| Crystal | Symmetry | Case | Method | Result | lab value |
|---|---|---|---|---|---|
| CaInPb | P6₃/mmc, #194 | at 2 gigapascals | PBEsol | DOS within ~0.2 eV of EF 0.427 states/eV per atom | - |
| Cd₂CoSn | P6₃/mmc, #194 | - | SevenNet-l3i5 (machine-learned potential) | K0 77 GPa | - |
| CoNi₃Cu₂ | P3̄m1, #164 | - | HSEsol | theoretical band gap 0.00 eV | - |
| Pb2HgSTeSe | Cm | - | HSE06 | theoretical band gap 0.62 eV | - |
| CaCoNi3O8 | R-3m | - | CHGNet 0.3.0 (machine-learned potential) | K0 68 GPa | - |
| H₃Te₂ | P1, #1 | - | rev-vdW-DF2 | K0 9 GPa | - |
| bromoform (CHBr₃) | P6₃, #173 | at 8 gigapascals | PBE0 | theoretical band gap 5.15 eV | - |
| L12 Mn3Ge | Pm-3m | - | LDA | DOS within ~0.2 eV of EF 1.644 states/eV per atom; mean Fermi speed 1.309 10⁵ m/s; degree of spin polarisation around EF -13.84 %; largest atomic spin magnetic moment 2.094 μB | ordered moment 0.87 μB (powder, for Mn, saturation magnetisation per Mn) |